First-principles data

vdW-DF-cx gives WTiO4 (Pmn21) (at 4 GPa) a volume of 10.7 Å³/atom.
PET-OMat-S (machine-learned potential) predicts that cubic GeTi (F-43m, No. 216) has an energy of formation of 0.42 eV/atom.
PET-OMAD-S (machine-learned potential) predicts that paratellurite (O2Te) (uniaxial strain ∥ [110]: -1.2%) has a volume of 14.3 Å³/atom. As measured, unstrained O2Te (P41212) has a volume of 14.70 Å³/atom (diffraction).
WC predicts that tetragonal CaCu2Ge2 (I4/mmm, No. 139) has a volume of 17.1 Å³/atom.
PBE+U gives monoclinic As2Ca2NiO8 (C2/m, No. 12) a lattice constant a of 11.56 Å, a lattice constant b of 5.347 Å, a lattice constant c of 6.641 Å and a β of the conventional cell of 113.3 °.
DFT-PBEsol predicts that HgMgO2 (R3m) has a lowest optical phonon at the zone centre (negative if imaginary) of 35.80 cm⁻¹.
WC predicts that a two-dimensional crystal of B2NP (+1.5% equibiaxial in-plane strain) has an energy relative to the unstrained cell of 11.60 meV/atom and a mean in-plane stress, positive in tension of 3.411 N/m.
DFT-PBE gives hexagonal MoRu3 (P-6m2, No. 187) (uniaxial strain ∥ [11-20]: +3%, transverse dimensions constant) a mean distance to the nearest neighbour of 2.689 Å, a shortest distance from Mo to its first shell of neighbours of 2.746 Å and a longest distance from Mo to its first shell of neighbours of 2.825 Å.
rigid-ion Morse (force field) predicts that trigonal ordered Ge0.25Si0.75O2 (P3, No. 143) (uniaxial strain ∥ [0001]: +0.8%) has a volume of 17.7 Å³/atom.
DFT-PBE predicts that orthorhombic Hf3ReS8 (Pmm2, No. 25) (remark: doubtful: it includes the strain energy of another functional's geometry) has an energy of formation of -1.10 eV/atom.
PET-OMat-S (machine-learned potential) predicts that CdSn2Se2Te (C2) has a volume of 28.3 Å³/atom.
DFT-r2SCAN predicts that a two-dimensional crystal of ordered W0.75Mo0.25S1.75Te0.25 (-2.4% equibiaxial in-plane strain) (remark: doubtful) has a mean electron mass of 0.73 m_e.
GW (G0W0@PBEsol) predicts that tetragonal F6InY (P4/mmm, No. 123) (+1.5% equibiaxial strain in (110)) has a theoretical band gap of 8.15 eV.
DFT-PBE predicts that tetragonal NaO4Re (I4_1/a, No. 88) (remark: doubtful) has a hole mass (harmonic mean over directions) of 4.032 m_e.
DFT-PBEsol gives InBiGaAlSb4 (Aem2) a density of states within about 0.4 eV of the Fermi level of 0.265 states/eV per atom.
RPBE predicts that orthorhombic AgAl (Pmmn, No. 59) has a volume of 17.3 Å³/atom. Experiment gives AgAl (R-3m) a volume of 17.18 Å³/atom (diffraction).